DFT results

tetragonal Ba2ZrSnO6 in No. 123 by SevenNet-0 (machine-learned potential) -> volume 15.0 Å³/atom
ScAs2S4I in P4/mmm by DFT (r2SCAN) -> volume 27.3 Å³/atom
MnCo4Ni3 in P-4m2, -3% biaxial strain in the (100) plane by PET-OMat-S (machine-learned potential) -> volume 10.7 Å³/atom
LiNbO3-type TiFeO3, +0.75% biaxial strain in the (0001) plane by DFT (PBEsol) -> volume 10.2 Å³/atom; vs experimental value: unstrained TiFeO3 (R-3): volume 10.53 Å³/atom (diffraction)
monoclinic SnGeSi in No. 8 by PET-OMat-S (machine-learned potential) -> volume 26.4 Å³/atom
hexagonal CoBC in No. 187, at 3 GPa by DFT (PBE) -> volume 7.6 Å³/atom
trigonal CdCo3O4 in No. 156 by DFT (PBE) (remark: not the ground state) -> volume 12.9 Å³/atom
ScYGaN3 in Cm by DFT (PBEsol) -> volume 13.9 Å³/atom
orthorhombic Ti3Mo5N8 in No. 25, -1.5% uniaxial strain along [001] by DFT (PBE) -> volume 9.8 Å³/atom
CsCu2Br3 in Cmcm, -1% uniaxial strain along [010] by DFT (r2SCAN) -> volume 29.2 Å³/atom; vs experimental value: unstrained CsCu2Br3 (Cmcm): volume 29.52 Å³/atom (diffraction)
monoclinic Hg2ZnTe3 in No. 5 by PET-OMat-S (machine-learned potential) -> volume 31.7 Å³/atom
orthorhombic HfSnO4 in No. 65, +2.4% uniaxial strain along [100] by DFT (PBEsol) -> volume 12.5 Å³/atom
SiO2 in Pccn by rigid-ion Morse (force field) -> volume 13.7 Å³/atom; vs experimental value: SiO2 (P3121): volume 12.58 Å³/atom (diffraction)
2H-tungsten(IV) selenide, +2% uniaxial strain along [11-20] by GFN1-xTB (tight binding) -> volume 19.1 Å³/atom; vs experimental value: unstrained WSe2 (P63/mmc): volume 20.26 Å³/atom (diffraction)
orthorhombic ordered Sn0.25Ge0.5Si0.25O2 in No. 44, -1.5% biaxial strain in the (100) plane by MACE-MPA-0 (machine-learned potential) -> volume 9.8 Å³/atom
trigonal ordered Hg0.5Mg0.25Zn0.25S in No. 156, P3m1 order with 20% unlike pairs by PET-MAD-S 1.6+D3(BJ) (machine-learned potential) -> volume 23.2 Å³/atom